## matsubaraite (Ti$_{5}$Sr$_{4}$Si$_{4}$O$_{22}$) (#12)
r2SCANh results
computed direct gap E$_{g}$^dir: 3.33 eV
computed band gap in the presence of spin-orbit coupling: 3.33 eV
calculated density: 4.14 g/cm^3
E$_{compound}$ − E$_{competing}$ phases: -8 meV/atom

## SnCdAg$_{2}$Te$_{4}$ (#82)
HSEsol results
computed direct gap E$_{g}$^dir: 0.77 eV
computed band gap in the presence of spin-orbit coupling: 0.52 eV
calculated density: 6.07 g/cm^3
E$_{compound}$ − E$_{competing}$ phases: -12 meV/atom

## Mg$_{2}$SbN$_{3}$ (#12)
HSE06 results
computed direct gap E$_{g}$^dir: 3.71 eV
calculated density: 5.54 g/cm^3
E$_{compound}$ − E$_{competing}$ phases: 46 meV/atom

## HgMg$_{4}$S$_{5}$ (#166)
HSE06 results
computed direct gap E$_{g}$^dir: 2.28 eV

## GaAgSeS (#9)
HSE06 results
computed direct gap E$_{g}$^dir: 1.78 eV
calculated density: 5.13 g/cm^3
E$_{compound}$ − E$_{competing}$ phases: 4 meV/atom
experiment: GaAgSeS (alloy, I-42d): band gap = 2.33 eV (nanostructure, UV-vis absorption edge extrapolation)

## NaLiTe (Pnma)
PBE0 results
computed direct gap E$_{g}$^dir: 3.84 eV
calculated density: 3.58 g/cm^3
E$_{compound}$ − E$_{competing}$ phases: -15 meV/atom

## FeCu$_{2}$GeS$_{4}$ (#31)
HSE06 results
computed direct gap E$_{g}$^dir: 2.08 eV

## CdMg$_{3}$Te$_{4}$ (#215)
HSEsol results
computed direct gap E$_{g}$^dir: 2.69 eV
computed band gap in the presence of spin-orbit coupling: 2.40 eV
calculated density: 4.34 g/cm^3
E$_{compound}$ − E$_{competing}$ phases: 2 meV/atom
experiment: CdMg3Te4 (alloy, F-43m): band gap = 2.8 eV (film)

## InCuSiTe$_{4}$ (#82)
HSE06 results
computed direct gap E$_{g}$^dir: 1.94 eV
computed band gap in the presence of spin-orbit coupling: 1.62 eV
calculated density: 5.34 g/cm^3
E$_{compound}$ − E$_{competing}$ phases: 12 meV/atom

## HgCaO$_{2}$ (#166)
r2SCAN0 results
computed direct gap E$_{g}$^dir: 5.25 eV
calculated density: 6.63 g/cm^3
E$_{compound}$ − E$_{competing}$ phases: -110 meV/atom

## Ho$_{2}$BaO$_{4}$ (#62)
HSE06 results
remark: 4f levels left out
computed direct gap E$_{g}$^dir: 4.77 eV
computed band gap in the presence of spin-orbit coupling: 4.75 eV

## SnZrTe$_{4}$ (#36)
HSE06 results
computed direct gap E$_{g}$^dir: 0.56 eV

## K$_{3}$SbSe$_{4}$ (#161)
HSEsol results
computed direct gap E$_{g}$^dir: 2.47 eV
computed band gap in the presence of spin-orbit coupling: 2.41 eV
calculated density: 3.64 g/cm^3
E$_{compound}$ − E$_{competing}$ phases: -30 meV/atom

## Ca2InTaO6 (P21/c)
HSE06 results
computed direct gap E$_{g}$^dir: 5.90 eV
computed band gap in the presence of spin-orbit coupling: 5.66 eV

## wurtzstannite CdCu$_{2}$GeS$_{4}$
r2SCANh results
computed direct gap E$_{g}$^dir: 1.55 eV
computed band gap in the presence of spin-orbit coupling: 1.55 eV
calculated density: 4.62 g/cm^3
E$_{compound}$ − E$_{competing}$ phases: -16 meV/atom
experiment: band gap = 2.05 eV (orthorhombic wurtzite-like, quoted from earlier experiment), density = 4.6067 g/cm³ (orthorhombic, from X-ray cell)

## Hg3I2 (Fdd2)
HSE06 results
computed direct gap E$_{g}$^dir: 2.00 eV

## WHo$_{6}$O$_{12}$ (#148)
HSE06 results
remark: 4f levels left out
computed direct gap E$_{g}$^dir: 4.67 eV

## CeSiO4 (I41/amd)
r2SCAN0 results
computed direct gap E$_{g}$^dir: 4.49 eV
calculated density: 5.19 g/cm^3
E$_{compound}$ − E$_{competing}$ phases: 10 meV/atom

## Al$_{12}$CaO$_{19}$ (#186)
HSE06 results
computed direct gap E$_{g}$^dir: 6.39 eV

## Ta12WO33 (C2)
HSE06 results
computed direct gap E$_{g}$^dir: 4.13 eV
computed band gap in the presence of spin-orbit coupling: 3.72 eV

## Mg2GeSiN4 (Pc)
HSE06 results
computed direct gap E$_{g}$^dir: 5.07 eV

## BiYTe$_{3}$ (#160)
r2SCAN+rVV10 results
computed direct gap E$_{g}$^dir: 1.26 eV

## BeCd$_{3}$O$_{4}$ (#121)
HSE06 results
computed direct gap E$_{g}$^dir: 1.78 eV

## thortveitite-type In2Ge2O7 (C2/m)
r2SCANh results
computed direct gap E$_{g}$^dir: 3.72 eV
computed band gap in the presence of spin-orbit coupling: 3.73 eV
calculated density: 5.72 g/cm^3
E$_{compound}$ − E$_{competing}$ phases: -9 meV/atom
experiment: band gap = 4.43 eV

## calcium ferrite-type In$_{2}$SrO$_{4}$
r²SCAN results
computed direct gap E$_{g}$^dir: 2.64 eV
experiment: band gap = 3.6 eV (tunnel structure)

## Zn$_{2}$SiTe$_{4}$ (#82)
HSE06 results
computed direct gap E$_{g}$^dir: 1.78 eV

## Li$_{4}$GeO$_{4}$ (#63)
HSE06 results
computed direct gap E$_{g}$^dir: 6.22 eV
computed band gap in the presence of spin-orbit coupling: 6.21 eV
calculated density: 3.19 g/cm^3
E$_{compound}$ − E$_{competing}$ phases: -30 meV/atom

## scheelite-type ZrGeO$_{4}$
PBE0 results
computed direct gap E$_{g}$^dir: 6.74 eV
computed band gap in the presence of spin-orbit coupling: 6.58 eV
calculated density: 6.07 g/cm^3
E$_{compound}$ − E$_{competing}$ phases: -16 meV/atom

## Ag2InBSe4 (I-4)
r2SCANh results
computed direct gap E$_{g}$^dir: 1.68 eV
computed band gap in the presence of spin-orbit coupling: 1.54 eV
calculated density: 5.83 g/cm^3
E$_{compound}$ − E$_{competing}$ phases: 29 meV/atom

## SnIn$_{2}$ZnO$_{6}$ (#146)
r2SCANh results
computed direct gap E$_{g}$^dir: 2.89 eV
computed band gap in the presence of spin-orbit coupling: 2.84 eV
calculated density: 7.09 g/cm^3
E$_{compound}$ − E$_{competing}$ phases: 41 meV/atom

## MnLaSbO$_{6}$ (#33)
HSE06 results
computed direct gap E$_{g}$^dir: 3.24 eV

## WNCl3 (P-1)
HSE06+D3 results
computed direct gap E$_{g}$^dir: 2.97 eV
calculated density: 4.20 g/cm^3
E$_{compound}$ − E$_{competing}$ phases: 25 meV/atom